BLYP run on Al₃RhZn₂ in R3̄m, #166, at p = 10 GPa finished: atomic volume = 15.2 Å³ per atom
DFT-HSE06 run on TlNO₂ in P3₁21, #152, -1.2% (0001) biaxial strain finished: lattice constant a = 5.618 angstrom, unit cell dimension c = 7.588 angstrom, crystallographic density D_x = 6.014 g cm⁻³, avg. NN distance r_NN = 1.657 angstrom, shortest Tl–neighbor distance in the first coordination shell = 2.876 angstrom, longest Tl bond length in the first coordination shell = 3.318 angstrom [experimental value: unstrained TlNO2 (CsCl type, Pm-3m): density = 5.7 g/cm³ (single crystal, displacement in xylene); unstrained TlNO2 (P3121): a = 5.549, c = 7.323 Å (neutron powder diffraction)]
DFT-r2SCAN run on BaLiZnAl in R3m finished: atomic volume = 26.2 Å³ per atom
HLE17 run on Cd3GeS3Te in Amm2, -1.5% biaxial strain in the (001) plane finished: orientationally averaged effective hole mass (harmonic average) = 0.799 m₀
DFT-PBEsol run on Ag₂ErLaSi₂ in P3̄m1, #164 finished: average DOS within approximately ±0.2 eV of the Fermi level = 1.389 states/eV per atom, DOS spin polarization near E_F = -82.47 %, maximum spin magnetic moment on a single atom = 2.570 μB
DFT-r2SCAN run on RhMn₃Ti₄ in P4/mmm, #123, uniaxially strained by -1.5% along [110] finished: lattice constant a = 2.976 angstrom, unit cell dimension c = 12.06 angstrom, crystallographic density D_x = 7.136 g cm⁻³, avg. NN distance r_NN = 2.540 angstrom, shortest Mn–neighbor distance in the first coordination shell = 2.503 angstrom, longest Mn bond length in the first coordination shell = 2.611 angstrom
PBEsol+SOC run on ordered Mn₂FeGe₀.₅Si₀.₅ in P4̄m2, #115, -3.6% (001) biaxial strain (remark: doubtful) finished: average DOS within approximately ±0.2 eV of the Fermi level = 0.516 states/eV per atom, maximum spin magnetic moment on a single atom = 2.290 μB, magnitude of the largest atomic orbital magnetic moment = 0.007 μB
WC run on ordered CdSe₀.₂Te₀.₈ in I4̄, #82 finished: electron effective mass = 0.05 m₀
MACE-MPA-0+D3(BJ) (machine-learned potential) run on GaCd₂LiS₄ in I4̄2m, #121 (remark: without LO-TO splitting) finished: highest Γ-point phonon frequency = 371 cm^-1
PET-OMat-S (machine-learned potential) run on Ti₁₀ON in P1̄, #2 finished: atomic volume = 15.1 Å³ per atom
DFT-HSE06 run on In₃AsSb₂ in Cm, #8 finished: average DOS within approximately ±0.2 eV of the Fermi level = 0.344 states/eV per atom
DFT-PBEsol run on WYN₃ in P2₁/m, #11 finished: arithmetic mean of the Voigt and Reuss shear moduli = 41.48 GPa, modulus of elasticity (Hill average) = 108.6 GPa, polycrystalline Poisson's ratio ν (Hill average) = 0.309, isotropic aggregate V_P = 4.704 km s⁻¹, S-wave velocity of the polycrystalline material = 2.472 km s⁻¹
rev-vdW-DF2 run on SnTi₂S₃Se₃ in P3m1, #156, uniaxially strained by -0.5% along [11̄00] finished: average DOS within approximately ±0.2 eV of the Fermi level = 0.202 states/eV per atom, energy relative to the unstrained structure = 0.231 meV atom⁻¹, uniaxial stress σ (positive in tension) = -0.550 GPa
DFT-r2SCAN run on Ti4Co2AgIn4 in P2/m, +1.2% biaxial strain in the (001) plane finished: longest Ti bond length in the first coordination shell = 2.580 angstrom, ε_zz (z normal to the (001) plane) = -0.904 %
DFT-PBEsol run on V7Ru in I4/mmm finished: computed energy gap = 0.00 eV
DFT-PBEsol run on TiCaGeO₅ in C2/c, #15 finished: heat of formation = -2.72 eV atom⁻¹
DFT-PBEsol run on CdV₄O₁₀ in Amm2, #38, uniaxially strained by +0.75% along [001] finished: atomic volume = 14.8 Å³ per atom
AM05 run on Ni₃Pd₂PtCo₄ in P4mm, #99 finished: average DOS within approximately ±0.2 eV of the Fermi level = 1.341 states/eV per atom, DOS spin polarization near E_F = -70.68 %, maximum spin magnetic moment on a single atom = 1.822 μB
PET-OMAD-S (machine-learned potential) run on Sn₃C₄ in C2/m, #12 finished: lowest zone-centre optic mode frequency (negative when imaginary) = -457.2 cm^-1
DFT-r2SCAN run on ZrNaPO₅ in C2/c, #15, +1.2% (001) biaxial strain finished: atomic volume = 13.0 Å³ per atom
PET-OMat-S (machine-learned potential) run on Co2Fe2PtNi3 in I4mm finished: incompressibility = 179 GPa
EAM (force field) run on Al₅AgTi₄ in P4/mmm, #123 finished: lowest zone-centre optic mode frequency (negative when imaginary) = 37.38 cm^-1
SevenNet-l3i5 (machine-learned potential) run on SnIn₃Cu₁₂ in P4/mmm, #123 finished: incompressibility = 112 GPa
RPA@r²SCAN run on MnV₄ in I4/m, #87 finished: heat of formation = -0.13 eV atom⁻¹